When rhombohedral GaY2Sc3N6 (R3, No. 146) is calculated with PET-OMAD-S (machine-learned potential), the lowest ω_opt(Γ) (< 0 if imaginary) is 90.44 1/cm. When SnCoNb half-Heusler (under biaxial strain of +0.75% in the (001) plane) is calculated with DFT (PBEsol), the lowest ω_opt(Γ) (< 0 if imaginary) is 205.2 1/cm. When tetragonal ordered AlP0.25As0.75 (P-4m2, No. 115) is calculated with GFN1-xTB (tight binding), the lowest ω_opt(Γ) (< 0 if imaginary) is 54.73 1/cm. We ran DFT-LDA on rhombohedral PbCuSTe (R3m, No. 160) and found that its lowest ω_opt(Γ) (< 0 if imaginary) is 23.57 1/cm. When monoclinic Ni2PtMn (P2/m, No. 10) is calculated with SevenNet-0 (machine-learned potential), the lowest ω_opt(Γ) (< 0 if imaginary) is 37.86 1/cm. We ran DFT (PBEsol) on trigonal LuYO3 (P3m1, No. 156) (+1.6% strain applied along the [0001] axis) and found that its lowest ω_opt(Γ) (< 0 if imaginary) is 119.9 1/cm, its mean clamped-ion dielectric constant is 4.426, its directionally averaged long-wavelength refractive index is 2.104 and its signed birefringence (nε − nω) is -0.045. When trigonal BiCuPCl (P3m1, No. 156) is calculated with DFT-LDA, the lowest ω_opt(Γ) (< 0 if imaginary) is 38.06 1/cm. When fluorite-type nickel disilicide (-2% strain applied along the [001] axis) is calculated with r2SCAN meta-GGA, the lowest ω_opt(Γ) (< 0 if imaginary) is 318.7 1/cm. We ran MACE-MPA-0 (machine-learned potential) on a sheet of germanium monosulfide (isotropic in-plane strain of -1.5%) and found that its lowest ω_opt(Γ) (< 0 if imaginary) is 83.10 1/cm. When cubic lead fluoride (Fm-3m, No. 225) is calculated with DFT (PBEsol), the lowest ω_opt(Γ) (< 0 if imaginary) is 122.9 1/cm, the mean clamped-ion dielectric constant is 3.357, the directionally averaged long-wavelength refractive index is 1.832 and the signed birefringence (nε − nω) is 0.000. As measured, it has an electronic permittivity of 2.9 (fluorite, approximate value) and a refractive index of 1.7649 (cubic, single crystal, at 600 nm). When trigonal ordered Hg0.75Zn0.25Se (P3m1, No. 156) is calculated with Stillinger-Weber (force field), the lowest ω_opt(Γ) (< 0 if imaginary) is 30.40 1/cm. When hexagonal gallium nitride (constrained to the AlN lattice) is calculated with r2SCAN meta-GGA, the lowest ω_opt(Γ) (< 0 if imaginary) is 137.3 1/cm, the mean clamped-ion dielectric constant is 5.088, the directionally averaged long-wavelength refractive index is 2.256 and the signed birefringence (nε − nω) is 0.018. As measured, unstrained GaN (P63mc) has an electronic permittivity of 5.3. As measured, unstrained GaN (wurtzite, P63mc) has a refractive index of 2.3 (at 1550 nm). When beta-silicon nitride (under biaxial strain of -2.4% in the (0001) plane) is calculated with DFT (PBEsol), the lowest ω_opt(Γ) (< 0 if imaginary) is 154.3 1/cm and the mean clamped-ion dielectric constant is 4.289. When unstrained Si3N4 (P63/m) is measured, the electronic permittivity is 4. We ran PBE+D3(BJ) on GeSe2 (P-3m1) and found that its lowest ω_opt(Γ) (< 0 if imaginary) is 112.8 1/cm. We ran Stillinger-Weber (force field) on tetragonal ordered CdS0.5Se0.5 (P-4m2, No. 115) and found that its lowest ω_opt(Γ) (< 0 if imaginary) is 118.1 1/cm. We ran PET-OMat-S (machine-learned potential) on orthorhombic gallium (Cmce, No. 64) (+1% strain applied along the [010] axis) and found that its lowest ω_opt(Γ) (< 0 if imaginary) is 62.62 1/cm. We ran PET-OMAD-S (machine-learned potential) on YScGaN3 (P3m1) and found that its lowest ω_opt(Γ) (< 0 if imaginary) is 94.09 1/cm. We ran DFT (PBEsol) on ω-tantalum (P6/mmm, No. 191) and found that its lowest ω_opt(Γ) (< 0 if imaginary) is -113.6 1/cm. When monoclinic ordered Al1.5Ga0.5O3 (Cm, No. 8) (under biaxial strain of +4.5% in the (010) plane) is calculated with DFT (PBE), the lowest ω_opt(Γ) (< 0 if imaginary) is 140.0 1/cm. We ran MACE-MPA-0 (machine-learned potential) on trigonal GaInCu2O4 (P-3m1, No. 164) (under biaxial strain of +1.2% in the (0001) plane) and found that its lowest ω_opt(Γ) (< 0 if imaginary) is 41.93 1/cm. We ran PET-MAD-S 1.6 (machine-learned potential) on Al2PSb (R3m) (+1.6% biaxial strain in the (0001) plane) and found that its lowest ω_opt(Γ) (< 0 if imaginary) is 75.49 1/cm. When rhombohedral lithium tantalate (R-3c, No. 167) (-2.25% strain applied along the [1-100] axis) is calculated with SevenNet-l3i5 (machine-learned potential), the lowest ω_opt(Γ) (< 0 if imaginary) is -160.1 1/cm. When monoclinic In2GeSiO7 (Cm, No. 8) (+1.5% biaxial strain in (100), no Poisson relaxation) is calculated with MACE-MPA-0 (machine-learned potential), the lowest ω_opt(Γ) (< 0 if imaginary) is 95.99 1/cm. When ZB indium phosphide (under biaxial strain of -1.5% in the (001) plane) is calculated with DFT (PBEsol), the lowest ω_opt(Γ) (< 0 if imaginary) is 302.2 1/cm. When cubic Al2NiLi (Fm-3m, No. 225) is calculated with DFT-LDA, the lowest ω_opt(Γ) (< 0 if imaginary) is 225.2 1/cm. We ran PET-MAD-S 1.6 (machine-learned potential) on trigonal SnSi5C4Ge2 (P3m1, No. 156) and found that its lowest ω_opt(Γ) (< 0 if imaginary) is 59.66 1/cm. We ran DFT (PBE) on wurtzite AlAs (P63mc) and found that its lowest ω_opt(Γ) (< 0 if imaginary) is 70.62 1/cm, its mean clamped-ion dielectric constant is 9.501 and its directionally averaged long-wavelength refractive index is 3.082. Measurements on AlAs (zincblende, F-43m) find an electronic permittivity of 8.16 and a refractive index of 3.178 (298 K, at band-gap photon energy). We ran SevenNet-0 (machine-learned potential) on cubic Ni3Pt (Pm-3m, No. 221) (constrained to the MnNi3 lattice) and found that its lowest ω_opt(Γ) (< 0 if imaginary) is 136.7 1/cm. When AgBiV4O12 (P-1) is calculated with PET-OMAD-S (machine-learned potential), the lowest ω_opt(Γ) (< 0 if imaginary) is 60.02 1/cm. We ran DFT (PBEsol) on orthorhombic ordered Ge0.5Si0.5O2 (Cmmm, No. 65) (under biaxial strain of +1.6% in the (001) plane) and found that its lowest ω_opt(Γ) (< 0 if imaginary) is 186.8 1/cm and its mean clamped-ion dielectric constant is 3.926. We ran DFT-LDA on cubic BiInIr (F-43m, No. 216) and found that its lowest ω_opt(Γ) (< 0 if imaginary) is 124.8 1/cm. When tetragonal ZnMgNa2As2 (P-4m2, No. 115) (under biaxial strain of +2% in the (001) plane) is calculated with PET-MAD-S 1.6 (machine-learned potential), the lowest ω_opt(Γ) (< 0 if imaginary) is 94.58 1/cm.